Simulation summary

At the DFT-PBE level, NaNCO [No. 160] (2 GPa) shows a mean atomic volume of 14 Å3/atom. In experiments on NaNCO (R3m) at ambient pressure, the volume is 13.93 Å³/atom (diffraction). At the DFT-PBEsol level, Al₃BN₂P₂ [No. 115] shows a mean atomic volume of 13 Å3/atom. According to EAM (force field), purple plague (gold dialuminide) (ε_biax = +1.6% in the (110) plane) has a mean atomic volume of 19 Å3/atom. When unstrained AuAl2 (Fm-3m) is measured, the volume is 18.00 Å³/atom (diffraction). At the DFT-PBEsol level, ScCuS₂ [No. 156] shows a mean atomic volume of 18 Å3/atom. In experiments on ScCuS2 (P3m1), the volume is 18.40 Å³/atom (diffraction). At the DFT-PBEsol level, VSi₃ [No. 139] shows a mean atomic volume of 13 Å3/atom. According to DFT-PBE, TaNbMoP₃ [No. 156] has a mean atomic volume of 15 Å3/atom. At the DFT-PBE level, TaNbMo₂ [No. 10] shows a mean atomic volume of 17 Å3/atom. According to non-SCC DFTB (tight binding), β-cristobalite silicon(IV) oxide [No. 122] (ε_biax = +3% in the (001) plane) has a mean atomic volume of 15 Å3/atom. In the lab, unstrained SiO2 (P3221) shows a volume of 12.56 Å³/atom (298 K, diffraction).